First-principles data

MACE-MPA-0+D3(BJ) (machine-learned potential) gives Rb2CuAgZn2Se4 in No. 12 (uniaxial strain ∥ [100]: -0.8%) a mean atomic volume of 26.3 A^3/atom.
Measurements on VB2 (P6/mmm) find a volume of 7.82 Å³/atom (diffraction). HSE12s predicts that AlB2-type VB2 in No. 191 has a mean atomic volume of 7.5 A^3/atom.
GGA-PBEsol predicts that TiCrNiAl intermetallic in No. 216 (uniaxial strain ∥ [001]: +2.4%) has a mean atomic volume of 12.8 A^3/atom.
GGA-PBEsol gives WVIr2 in P4/mmm a mean atomic volume of 14.1 A^3/atom.
optB88-vdW predicts that Sn5GeSi3C in Cm (at 1 GPa) has a mean atomic volume of 25.6 A^3/atom.
rSCAN predicts that BaSrZn in F-43m has a mean atomic volume of 43.2 A^3/atom.
In experiments on HgSe (F-43m), the volume is 28.07 Å³/atom (diffraction). PBEsol+D3 predicts that zincblende HgSe in No. 216 has a mean atomic volume of 28.0 A^3/atom.
r²SCAN predicts that AuPbSb in F-43m has a mean atomic volume of 27.5 A^3/atom.
WC gives LiS2 (lithium sulfide) in No. 14 a mean atomic volume of 19.1 A^3/atom.
optB88-vdW gives GaAlO3 (gallium aluminum oxide) in No. 11 a mean atomic volume of 11.2 A^3/atom.
r2SCAN+D3(BJ) gives Hf3Se4Te2 in C2/m (-1.5% biaxial strain in the (100) plane) a mean atomic volume of 27.0 A^3/atom.
r²SCAN gives SrHg2In2 intermetallic in No. 139 a mean atomic volume of 27.2 A^3/atom.
r²SCAN gives BaWSe4 (barium tungsten selenide) in No. 141 a mean atomic volume of 36.6 A^3/atom.
PET-OMAD-S (machine-learned potential) predicts that HfSi2GeO8 in Cmm2 (at 3 GPa) has a mean atomic volume of 9.2 A^3/atom.
As measured, YCd2 (P-3m1) has a volume of 24.09 Å³/atom (diffraction). MS2 gives YCd2 in P6/mmm a mean atomic volume of 23.7 A^3/atom.
When AgSbF6 (Ia-3) is measured, the volume is 14.93 Å³/atom (diffraction). SevenNet-l3i5 (machine-learned potential) predicts that AgSbF6 in No. 148 has a mean atomic volume of 18.2 A^3/atom.
GGA-PBEsol gives Ca2InSbO6 in No. 12 (under biaxial strain of +0.8% in the (100) plane) a mean atomic volume of 12.8 A^3/atom.
PET-OMAD-S (machine-learned potential) gives Ta6CN2 in P312 a mean atomic volume of 13.2 A^3/atom.
TM predicts that Be4Te3O in No. 38 has a mean atomic volume of 18.4 A^3/atom.
r2SCAN+D3(BJ) predicts that Hf2SSe3 in No. 12 has a mean atomic volume of 24.6 A^3/atom.
HISS gives RuRhPt4Al6 intermetallic in No. 139 a mean atomic volume of 13.9 A^3/atom.
GGA-PBEsol gives InGaSTe in Pm (+2% biaxial strain in the (001) plane) a mean atomic volume of 26.6 A^3/atom.
PET-OMat-S (machine-learned potential) gives Y5Co4Cu intermetallic in No. 123 a mean atomic volume of 19.2 A^3/atom.
Experiment gives SnO2 (P42/mnm) a volume of 11.92 Å³/atom (diffraction). PBE0 gives anatase-type SnO2 in No. 141 a mean atomic volume of 13.5 A^3/atom.